Calculated properties

monoclinic BaGa2As2 [P2_1/c], -3% biaxial strain in the (010) plane by GGA-PBEsol → V/N 24.4 Å3/atom; vs measured: unstrained BaGa2As2 (P21/c): volume 25.62 Å³/atom (200 K, diffraction)
tetragonal CoPtSi4 [P4/mmm] by LDA → DOS within ~0.2 eV of E_F 0.218 states/eV per atom
cubic MnSe2 [Pa-3], spins alternating (001) planes by GGA-PBE → mass density 6.709 g cm⁻³, mean nearest-neighbor separation 2.455 Å
Sb2Te3, free-standing 2D crystal, -1.5% biaxial strain in its plane by GGA-PBEsol → mean nearest-neighbor separation 2.999 Å, thickness t measured between outermost atomic centres 7.457 Å, d_min(Sb–first shell) 2.967 Å, largest Sb–ligand distance in the first coordination shell 3.129 Å
monoclinic In2GaAl3N6 [Cm], +1.5% biaxial strain in the (001) plane, other dimensions held by GGA-PBE → mean nearest-neighbor separation 1.972 Å, d_min(In–first shell) 2.131 Å, largest In–ligand distance in the first coordination shell 2.211 Å
1T-SnSe2 [P-3m1], at 6 GPa by PBE+D3(BJ) → lowest Γ-point phonon frequency excluding acoustic modes (imaginary reported as negative) 152.1 cm^-1
rhombohedral MgCaO2 [R-3m] by GGA-PBEsol → calculated E_gap 4.32 eV
orthorhombic Zn3Se2Te [Imm2] by SevenNet-l3i5 (machine-learned potential) → lowest Γ-point phonon frequency excluding acoustic modes (imaginary reported as negative) 52.79 cm^-1
Sn3SO6 [Cmcm], at 2 GPa by HSE06@PBE → calculated E_gap 2.92 eV
orthorhombic BaSrTi2O6 [Pmm2], +2.4% uniaxial strain along [001] by PET-MAD-S 1.6 (machine-learned potential) → V/N 12.7 Å3/atom
CoZnTe2 [P-4m2], on the lattice of MnZnTe2 by WC → magnetic moment 0.00 μB per atom
Ba2BiSbO6 [R-3], -1.6% biaxial strain in the (10-10) plane by GGA-PBEsol → V/N 15.3 Å3/atom; vs measured: unstrained Ba2BiSbO6 (R-3): volume 15.66 Å³/atom (diffraction)
HfNbCN [P4/mmm] by LDA → DOS within ~0.2 eV of E_F 0.349 states/eV per atom, average band velocity magnitude at E_F 8.008 10⁵ m/s
cubic Rb2SnI6 by r²SCAN → calculated minimum direct band gap 0.355 eV
trigonal Mg3CdZn2Se6 [P3m1] by GGA-PBEsol → formation energy per atom -0.89 eV/atom
orthorhombic IrNiGe2 [Pmn2_1], +1% biaxial strain in the (001) plane, other dimensions held by GGA-PBE → energy difference ΔE with respect to the unstrained lattice 3.245 meV per atom, half-trace of the in-plane stress tensor (compression negative) 3.446 GPa